How well do first-principles methods describe Ho7Co6Sn23 (P-3m1)?

### Volume
| source | value | notes |
|---|---|---|
| r2SCAN | 21.97 Å³/atom | calculated |
| experiment | 21.85 Å³/atom | diffraction |